Computed values

Ag<sub>4</sub>Sn<sub>3</sub>Se<sub>5</sub> [R-3m] / DFT-PBE / average volume per atom: 25.0 Å³/atom
Hg<sub>2</sub>SnS<sub>4</sub> [I-4] / r²SCAN+rVV10 / average volume per atom: 25.0 Å³/atom
VRhGe [Pnma], spin-unpolarized / DFT-r2SCAN / heat of formation: -0.43 eV atom⁻¹
Y<sub>3</sub>RuAl<sub>5</sub> [P-62m] / DFT-r2SCAN / density ρ: 4.52 g/cm³ / atomisation energy per atom: 4.65 eV atom⁻¹ / electronic density of states at the Fermi level N(E<sub>F</sub>): 0.479 per eV per atom
ordered Ba<sub>2</sub>SbI<sub>0.5</sub>Br<sub>0.5</sub> [R-3m] / r²SCAN+rVV10 / net magnetization: 0.00 μB per atom
MoP<sub>2</sub>O<sub>7</sub> [C2] / r²SCAN+U / heat of formation: -2.33 eV atom⁻¹
BaGaF<sub>5</sub> [P2<sub>1</sub>2<sub>1</sub>2<sub>1</sub>] / DFT-r2SCAN / average volume per atom: 13.9 Å³/atom [experiment: volume = 14.02 Å³/atom (diffraction)]
TeClF5 [P21] / r²SCAN+D4 / heat of formation: -1.93 eV atom⁻¹